DFT results

Crystal; Space group; Method; Shear modulus [GPa]; Young's modulus [GPa]; experimental value
Sc3IrCu2; P-3m1; r²SCAN; 48; 127; -
C40 CrSi2; -; r2SCAN+rVV10; 179; 422; shear modulus = 153.3 GPa (single crystal), Young's modulus = 354.6 GPa (single crystal)
Ta4Bi5NaO18; Cm, #8; r2SCAN+rVV10; 64; 152; -
ZnSrAsF; P4/nmm, #129; r²SCAN; 34; 87; -
AlCd2AgS4; I-42m, #121; r²SCAN; 19; 52; -
RhCu2O5; C2/c, #15; r²SCAN; 80; 209; -
Cu10Sn3; P63/m; r²SCAN; 49; 131; -
MoGeAs; C2/m, #12; r²SCAN; 102; 250; -
Ba2InSe4; P21/c; r2SCAN+rVV10; 16; 42; -
AlV2C MAX phase; P6_3/mmc, #194; PBEsol; 142; 338; shear modulus = 116 GPa, Young's modulus = 283 GPa (211 MAX phase)
Zn2SiTe4; I-4, #82; r²SCAN; 23; 56; -
Y2RhSi; Amm2; r²SCAN; 29; 79; -
Bi2Li4O5; P-1, #2; r²SCAN; 34; 85; -
rutile FeF2; P42/mnm; r2SCAN+U; 34; 93; -
SrYCuTe3; Cmcm; r2SCAN+rVV10; 13; 35; -
Ag2SiTe3; Cmc2_1, #36; r2SCAN+rVV10; 14; 39; -
TiGeSi; Cmcm, #63; r²SCAN; 95; 227; -
Sr2Ag3; Cmcm; r²SCAN; 15; 39; -
Ag8V7TcF48; P-1; r²SCAN; 8; 20; -
Cu2HoSi2; I4/mmm, #139; r²SCAN; 80; 199; -
HgCuAgGeS4; I-4, #82; r2SCAN+rVV10; 20; 56; -
InHf4N3; P63/mmc; LDA; 125; 313; -
AlI3Cl6; C2/c, #15; r²SCAN; 3; 7; -
Pd15TiLa16Sb32; I-42m, #121; r2SCAN+rVV10; 31; 80; -
SnCoNb half-Heusler; -; r²SCAN; 86; 220; -
monoclinic ZrO2; P21/c; r2SCAN+U; 92; 236; shear modulus = 96.3 GPa (monoclinic, polycrystal, 298 K), Young's modulus = 241 GPa (monoclinic)
BaGd2NiO5; Immm; r²SCAN; 70; 180; -
AgKCO3; Ibca, #73; r²SCAN; 17; 45; -
Bi3Ca2Ba2; C2/m, #12; r2SCAN+rVV10; 15; 39; -
α-V2Zn3O8; -; r2SCAN+D4; 54; 142; -
LuCu6O8; Fm-3m; r2SCAN+U+rVV10; 45; 123; -
AlFeMn; P4/nmm, #129; r²SCAN; 57; 144; -